{"compound": "Cu2 In1 Se4 Tl1", "space_group": "I-4, #82", "method": "PET-OMAD-S (machine-learned potential)", "average volume per atom [Å3/atom]": 24.6}
{"compound": "cubic InN", "method": "GGA-PBEsol", "remark": "without LO-TO splitting", "highest-frequency Γ mode without LO–TO splitting [cm-1]": 456, "experiment": "InN (F-43m): highest zone-centre phonon = 457 cm⁻¹ (film, Raman scattering)"}
{"compound": "As1 Ga1 Ni1", "space_group": "F-43m, #216", "method": "SevenNet-0 (machine-learned potential)", "G_VRH [GPa]": 7.29, "E_Hill [GPa]": 21.36, "elastic stiffness coefficient c11 [GPa]": 124.5, "elastic stiffness coefficient c12 [GPa]": 95.06, "elastic stiffness coefficient c44 [GPa]": 4.36, "νH": 0.466}
{"compound": "CdZnSeTe", "space_group": "P3m1", "system": "+1.6% uniaxial strain along [11-20]", "method": "GGA-PBEsol", "remark": "without LO-TO splitting", "highest-frequency Γ mode without LO–TO splitting [cm-1]": 184}
{"compound": "Nb1 O8 Ti3", "space_group": "Cm, #8", "method": "GGA-PBE", "average DOS within approximately ±0.4 eV of the Fermi level [states/eV per atom]": 0.329}
{"compound": "ordered Zr0.5Ti0.5O2", "space_group": "Cmmm, #65", "system": "+1.6% biaxial strain in the (100) plane", "method": "PET-MAD-S 1.6 (machine-learned potential)", "average volume per atom [Å3/atom]": 11.9}
{"compound": "Lu1 Nb1 O4", "space_group": "P-4m2, #115", "method": "GGA-PBE", "wavenumber of the lowest-lying optical phonon at the Brillouin zone centre (negative if imaginary) [cm-1]": -183.2, "mean electronic dielectric constant ε∞": 6.691, "n_avg (long-wavelength limit, mean over directions)": 2.587}
{"compound": "ordered SrGa1.5Al2.5", "space_group": "P2, #3", "system": "at 1 GPa", "method": "GGA-PBEsol", "calculated band-gap energy [eV]": 0.00}
{"compound": "tetragonal Nb4N3", "method": "PW91", "average DOS within approximately ±0.2 eV of the Fermi level [states/eV per atom]": 0.406}
{"compound": "Hf1 O3 Sn1", "space_group": "R-3, #148", "system": "-3% biaxial strain in the (0001) plane", "method": "r²SCAN", "calculated min. direct gap [eV]": 3.484}
{"compound": "ordered GaP0.5As0.5", "space_group": "R3m, #160", "system": "on the lattice of In2PAs", "method": "PET-OMat-S (machine-learned potential)", "B0 [GPa]": 17}
{"compound": "Mg2AuCu3", "space_group": "R-3m", "system": "+1.5% biaxial strain in the (0001) plane", "method": "r²SCAN", "average DOS within approximately ±0.2 eV of the Fermi level [states/eV per atom]": 0.414}
{"compound": "Au5CuSn6", "space_group": "P-3m1", "method": "vdW-DF", "E_f [eV/atom]": -0.02}
{"compound": "Ga1 Ru3", "space_group": "P6_3/mmc, #194", "method": "GGA-PBE", "remark": "doubtful: the average over energy may be far from the value at the Fermi level itself, and can even change the other way", "average DOS within approximately ±0.2 eV of the Fermi level [states/eV per atom]": 1.368}
{"compound": "Nb3 O8 V1", "space_group": "Cmmm, #65", "method": "GGA-PBEsol", "magnetic moment [μB/atom]": 0.26}
{"compound": "Mg3 P1 Sb1", "space_group": "P3m1, #156", "system": "at 2 GPa", "method": "RPBE", "remark": "doubtful: the k-points may have missed a band edge, or a crossing of bands", "calculated band-gap energy [eV]": 0.78}
{"compound": "O4 Si1 Zr1", "space_group": "C2/m, #12", "method": "HSE06@PBE", "calculated band-gap energy [eV]": 6.43, "experiment": "O4 Si1 Zr1 (I41/amd): band gap = 7.1 eV (estimate from synchrotron-excited luminescence spectra)"}
{"compound": "Cl1 Cu2 F1", "space_group": "P4/mmm, #123", "method": "PBE+D3(BJ)", "average volume per atom [Å3/atom]": 14.0}
{"compound": "Bi1 Ca2 O6 Ta1", "space_group": "P2_1/c, #14", "method": "LDA", "remark": "doubtful: it includes the strain energy of another functional's geometry", "E_f [eV/atom]": -2.78}
{"compound": "C2 Sb1 Ta1", "space_group": "P3m1, #156", "method": "PET-MAD-S 1.6 (machine-learned potential)", "remark": "without LO-TO splitting", "highest-frequency Γ mode without LO–TO splitting [cm-1]": 695}
{"compound": "Na2Si2O5", "space_group": "Ccc2", "method": "r²SCAN", "remark": "doubtful: it includes the strain energy of another functional's geometry", "E_f [eV/atom]": -2.74, "experiment": "Na2Si2O5 (SOL-A): formation enthalpy = -590.36 kcal/mol (298 K)"}
{"compound": "Sb2Te3", "system": "sheet", "method": "PBE+D3(BJ)", "ionisation energy [eV]": 4.77}
{"compound": "N1 Ru1 W1", "space_group": "P4/nmm, #129", "system": "-2.4% uniaxial strain along [100]", "method": "PET-OMat-S (machine-learned potential)", "average volume per atom [Å3/atom]": 11.5}
{"compound": "laurite (RuS2)", "method": "GW (G0W0@PBEsol)", "calculated band-gap energy [eV]": 0.71, "experiment": "band gap = 1.22 eV (single crystal, optical absorption)"}